rVV10 predicts that SNF [P-42_1c] has an atomic volume of 14.6 Å³ per atom.

PET-MAD-S 1.6 (machine-learned potential) gives KLuSe2 [P-3m1] (-2% biaxial strain in the (10-10) plane) an atomic volume of 27.4 Å³ per atom.

PET-MAD-S 1.6+D3(BJ) (machine-learned potential) predicts that FrCs3Br4 [Cmmm] has an atomic volume of 48.5 Å³ per atom.

r2SCAN meta-GGA predicts that MgSeO4 [I-4] has an atomic volume of 18.5 Å³ per atom.

vdW-DF-C09 gives Hf2ZnN [R-3m] an atomic volume of 15.1 Å³ per atom.

r2SCAN meta-GGA gives ordered Cd0.25Zn0.75Se [Pmm2] an atomic volume of 24.1 Å³ per atom.

DFT (PBEsol) predicts that MgTaIr2 [I4/mmm] has an atomic volume of 15.2 Å³ per atom.

r2SCAN meta-GGA gives half-Heusler TiPdGe ((110) in-plane biaxial strain of -1.5%) an atomic volume of 17.0 Å³ per atom. Experimentally, unstrained TiPdGe (P-62m) has a volume of 15.52 Å³/atom (293 K, diffraction).

r2SCAN+rVV10 gives BN [Fmm2] an atomic volume of 8.9 Å³ per atom. Experiment gives BN (F-43m) a volume of 5.91 Å³/atom (diffraction).

DFT (PBEsol) predicts that MgLiTe2 [Amm2] has an atomic volume of 27.0 Å³ per atom.

SG4 predicts that MgPbCdSnTe4 [P2/m] has an atomic volume of 29.1 Å³ per atom.

HSE06 hybrid DFT predicts that ordered AgGaS0.5Se1.5 [C2] ((001) in-plane biaxial strain of +1.6%) has an atomic volume of 24.6 Å³ per atom.

AM05 gives Au5Ni [P4/mmm] an atomic volume of 15.8 Å³ per atom.

DFT (PBEsol) gives YLuO2H2 [P-4m2] an atomic volume of 11.6 Å³ per atom.

DFT (PBEsol) gives ordered CuGa0.5Al0.5O2 [Pmma] an atomic volume of 10.4 Å³ per atom.

TM predicts that HfNi2Si2 [I4/mmm] has an atomic volume of 13.2 Å³ per atom.

vdW-DF3-opt2 predicts that TaNi2As2 [P-3m1] has an atomic volume of 15.2 Å³ per atom.

r2SCAN+D3(BJ) gives MgCd2Te3 [Cmc2_1] (-2.25% strain applied along the [001] axis) an atomic volume of 33.8 Å³ per atom.

HSE06 hybrid DFT predicts that Ba2SrMgO [P4/mmm] has an atomic volume of 33.6 Å³ per atom.

vdW-DF2 predicts that HfS2 [R-3m] (under 1 GPa) has an atomic volume of 24.0 Å³ per atom.

HISS gives Sc2InN [C2/m] an atomic volume of 16.9 Å³ per atom.

DFT (PBEsol) gives NbWSi [Fmmm] an atomic volume of 15.1 Å³ per atom.

r2SCAN meta-GGA gives Nb2CrCN2 [Pm] an atomic volume of 10.1 Å³ per atom.

HSE06 hybrid DFT gives spinel CdIn2O4 (-0.5% strain applied along the [001] axis) an atomic volume of 13.8 Å³ per atom. Measurements on unstrained CdIn2O4 (Fd-3m) find a volume of 13.75 Å³/atom (diffraction).

OFR2 gives Hf2Nb2In [I4/mmm] an atomic volume of 19.8 Å³ per atom.

DFT (PBEsol) gives Pt5SiP [P4/mmm] an atomic volume of 14.7 Å³ per atom.

DFT (PBEsol) gives K2SrGeCl6 [R3] an atomic volume of 29.8 Å³ per atom.

r2SCAN meta-GGA gives BSb [P42/mnm] an atomic volume of 19.1 Å³ per atom.

CHGNet 0.3.0 (machine-learned potential) gives W2NiAl3 [R-3m] (-1.5% strain applied along the [0001] axis) an atomic volume of 14.1 Å³ per atom.

r2SCAN+rVV10+SOC gives HfSn2S4Se2 [Cm] an atomic volume of 24.1 Å³ per atom.

r2SCAN+SOC gives Sr3Au2Mg2P4 [P-3m1] an atomic volume of 23.1 Å³ per atom.

PET-OMAD-S (machine-learned potential) gives Sc2In3GaN6 [C2/m] an atomic volume of 11.6 Å³ per atom.